Computed values

HSE06 predicts that Ag2CdSiSe2S2 (C2, #5) has a ΔH_f of -0.5 eV/atom.
HSE06 predicts that Bi7Ge6SbO24 (R3, #146) has a ΔH_f of -1.5 eV/atom.
r²SCAN predicts that Co4Ni3Sn7 (P6/mmm, #191) has a ΔH_f of 0.0 eV/atom.
HSE06 predicts that NaPb3SnV3O12 (P-3, #147) has a ΔH_f of -2.0 eV/atom.
PBEsol predicts that La2Ta2O7Cl2 (P42/m) has a ΔH_f of -3.0 eV/atom.
r²SCAN predicts that Hf10Ge6N (P-31m, #162) (ISPIN = 1) has a ΔH_f of -0.3 eV/atom.
r²SCAN predicts that ScRhGe (Pnma, #62) has a ΔH_f of -1.1 eV/atom.
Experiment gives Ag2Te (P21/c) a formation enthalpy of -37.22 kJ/mol (tabulated standard enthalpy of formation). r²SCAN+rVV10 gives β-Ag2Te (P21/c) a ΔH_f of 0.0 eV/atom.
r²SCAN gives YHf3TiRu5 (R3m) a ΔH_f of -0.7 eV/atom.
r²SCAN gives LiIr2Si2 (I4/mmm) a ΔH_f of -0.7 eV/atom.
r²SCAN predicts that BiSc2SbO6 (R3, #146) has a ΔH_f of -2.5 eV/atom.
r²SCANh predicts that Ba4As2Te (I-42d) has a ΔH_f of -1.6 eV/atom.
r²SCAN gives Sr23SiO24 (Amm2, #38) a ΔH_f of -2.9 eV/atom.
r²SCAN+rVV10 gives AlGeTe (R-3m, #166) a ΔH_f of -0.3 eV/atom.
r²SCAN predicts that ScGa2RhO6 (P21/m, #11) has a ΔH_f of -2.2 eV/atom.
r²SCAN predicts that LaNi2Ge2 (I4/mmm, #139) has a ΔH_f of -0.7 eV/atom.
r²SCAN predicts that NaSr5GeSe5 (Pm, #6) has a ΔH_f of -2.0 eV/atom.
PBEsol predicts that Nb4CN2 (I4/mmm, #139) has a ΔH_f of -1.0 eV/atom.
PBEsol predicts that LiCa3YMg3S8 (R-3m) has a ΔH_f of -1.8 eV/atom.
r²SCAN predicts that Ni2GaSi3 (R3m) has a ΔH_f of -0.4 eV/atom.
r²SCAN gives AlWO4 (C2/m, #12) a ΔH_f of -2.7 eV/atom.
r²SCAN predicts that Sc4WC4Te (R-3m, #166) has a ΔH_f of -0.6 eV/atom.
r²SCAN+rVV10 gives Ba3SrZrW3O6N6 (Cc, #9) a ΔH_f of -2.1 eV/atom.
r²SCAN predicts that BeMoN2 (R3m, #160) has a ΔH_f of -0.9 eV/atom.
Experiment gives PbMoO4 (I41/a) a formation enthalpy of -1051.9 kJ/mol (wulfenite, 298.15 K). r²SCAN+rVV10 gives scheelite-type PbMoO4 a ΔH_f of -2.0 eV/atom.
r²SCAN+rVV10 gives SrNi2Ge2 (I4/mmm, #139) (ISPIN = 1) a ΔH_f of -0.5 eV/atom.
HSE06 predicts that Be2SiC2 (P42/nmc, #137) has a ΔH_f of -0.1 eV/atom.
r²SCAN+U gives Mg3CoO4 (I-43m, #217) a ΔH_f of -2.6 eV/atom.
r²SCAN predicts that Cu6GaGe (P4/mmm, #123) has a ΔH_f of 0.0 eV/atom.
r²SCAN gives Ta20W4AsS3 (P4mm, #99) a ΔH_f of -0.3 eV/atom.
r²SCAN gives Mn5Rh4Au4Sn (Pmmn, #59) a ΔH_f of -0.4 eV/atom.
r²SCAN+rVV10 gives Ag12Te (P4/nmm, #129) a ΔH_f of 0.0 eV/atom.